Computed values

1. Sc2O2Se (I4/mmm): AM05 (remark: without LO-TO splitting) highest-frequency Γ mode without LO–TO splitting 597 1/cm
2. 2H-NbTe2 (P63/mmc): r2SCAN+rVV10 DOS within ~0.2 eV of E_F 0.991 states/eV per atom
3. AlIn₃As₄ (P3m1): LDA volume per atom 26 Å3/atom
4. GaInSc₂O₆ (R3): PBEsol (remark: doubtful) hole effective mass m_h* harmonically averaged over directions 2.225 mₑ
5. MgCdGa (I-4m2): PBEsol crystal density 5.021 g/cm3, ⟨d_NN⟩ 2.823 angstrom
6. 2H-copper gallium oxide (P6₃/mmc): WC volume per atom 11 Å3/atom; vs experiment: CuGaO2 (R-3m): volume = 11.32 Å³/atom (diffraction)
7. SbVTe4 (Pmn21): vdW-DF-C09 calculated band gap E_g 0.0 eV
8. defect chalcopyrite cadmium gallium telluride: r2SCAN+rVV10 (remark: doubtful: it includes the strain energy of another functional's geometry) heat of formation -0.4 eV/atom